formula  symmetry  system  functional  remark  result  measured
Pt5PbP  P4/mmm  -  SG4  -  density of states within about 0.2 eV of the Fermi level 0.353 states/eV per atom  -
double perovskite Sr2CrSbO6  C2/m  spins parallel  r2SCAN  -  largest spin moment on one atom 2.807 μB  Sr2CrSbO6 (P-1): ordered moment = 2.368 μB (for Cr, 2 K, neutron powder diffraction)
La2AuAgSi2  P-6m2  -  SevenNet-0 (machine-learned potential)  -  shear modulus (Hill average) 23.14 GPa; Young's modulus (Hill average) 63.04 GPa; elastic constant C11 115.0 GPa; elastic constant C12 70.26 GPa; elastic constant C13 57.40 GPa; elastic constant C33 93.84 GPa  -
YLuAl2O6  P-3m1  -1% uniaxial strain along [1-100]  DD-r²SCANH  -  calculated band gap 6.58 eV  -
β-acetonitrile (C2H3N)  -  at 4 GPa  rVV10  -  mean electron effective mass 0.96 m_e  -
SrAg2SiTe3Se  P1  -  MACE-MPA-0+D3(BJ) (machine-learned potential)  without LO-TO splitting  highest zone-center phonon frequency 366 cm-1  -
Cu3Ga  Fm-3m  on the lattice of Co3Ga  r2SCAN  -  elastic constant C44 130.0 GPa; Poisson's ratio (Hill average) 0.398  -
RaO10  P4/mmm  -  rev-vdW-DF2  -  density 3.163 g/cm³; mean distance to the nearest neighbour 1.394 Å; lattice constant a 6.279 Å; lattice constant c 5.142 Å; mean distance from the Ra site to its 8 nearest neighbours 2.721 Å  -
nitronium nitrate (N2O5)  P63/mmc  -  HSE06+D3  -  calculated smallest direct gap 3.067 eV  -
NbNiSi  Imma  -  MACE-MPA-0 (machine-learned potential)  -  formation energy -0.66 eV/atom  -
AlNbF8  Amm2  -  PBEsol  -  formation energy -3.17 eV/atom  -
W3Se3S2Te  Cm  +4.5% shear strain between [100] and [010]  r²SCANh  -  onset of strong absorption (10 per μm) 2.372 eV; reflectance at 589 nm 35.97 %; refractive index at 589 nm 3.997; extinction coefficient at 589 nm 0.024; refractive index at 193 nm 2.336; extinction coefficient at 193 nm 2.458  -
CaZrN2  P4/nmm  -  HSE06  -  onset of strong absorption (10 per μm) 3.974 eV; reflectance at 589 nm 18.32 %; refractive index at 589 nm 2.497; extinction coefficient at 589 nm 0.000; refractive index at 193 nm 2.351; extinction coefficient at 193 nm 1.298  -
Pb2Sc2O5  P4/mmm  -  r²SCAN+rVV10  -  mean electron effective mass 0.27 m_e  -
Nb3W3Ga2  R32  +1.5% biaxial strain in the (11-20) plane, other dimensions held  r2SCAN  -  calculated band gap 0.00 eV  -
Mn2Co2Al7  C2/m  -  mBEEF  -  density of states within about 0.4 eV of the Fermi level 0.375 states/eV per atom; spin polarisation near the Fermi level -18.25 %; largest spin moment on one atom 2.648 μB  -
Ni5PdIn2  I4/mmm  -  HSE06  doubtful  bulk modulus 140 GPa  -
Hf4FeCu3  P4/mmm  -  LDA  -  calculated band gap 0.00 eV  -
Hf5Se9Te  P3m1  -2% biaxial strain in the (0001) plane  rev-vdW-DF2  -  volume 24.5 Å³/atom  -
K2CdTiO4  I-4  +3.38% shear strain between [001] and [110]  r2SCAN  doubtful  hole mass (harmonic mean over directions) 5.134 m_e  -
Cs2Rb2AuBr2Cl  P2/m  -  PBEsol+SOC  -  calculated smallest direct gap 3.361 eV  -
Cs3Na3Bi2  P3m1  -  PET-OMAD-S (machine-learned potential)  -  bulk modulus 9 GPa  -
SrCaCd2O4  I4/mmm  -  r²SCAN+D3(BJ)  -  density of states within about 0.2 eV of the Fermi level 0.068 states/eV per atom  -
Sr3Ga2As4  C2/c  +0.8% biaxial strain in the (100) plane  HSE06  -  calculated smallest direct gap 1.458 eV; energy relative to the unstrained cell 0.840 meV/atom; mean in-plane stress, positive in tension 0.739 GPa  -
Pb5SSe2Te2  R3m  -  PBEsol  -  formation energy -0.47 eV/atom  -
α-cristobalite SiO2  P4_12_12  +4.5% shear strain between [001] and [100]  mBEEF  -  hole mass (harmonic mean over directions) 2.099 m_e; energy relative to the unstrained cell 7.215 meV/atom; shear stress 3.229 GPa  -
Zr2OsCo  R-3m  -  PBEsol  not the ground state  formation energy -0.41 eV/atom  -
FrCsPtH2  P4/mmm  -  r2SCAN  -  formation energy -0.37 eV/atom  -
NaF2H  R-3m  -  r2SCAN  -  calculated band gap 7.87 eV  -
C18H12N2S2  P-1  -  SCC-DFTB+LJ (tight binding)  -  calculated band gap 0.79 eV  -
La2Pd2AlInGa4  Pmm2  -  r2SCAN  -  formation energy -0.78 eV/atom  -
TiPd3Au2  Cmmm  -  HISS  -  volume 15.6 Å³/atom  -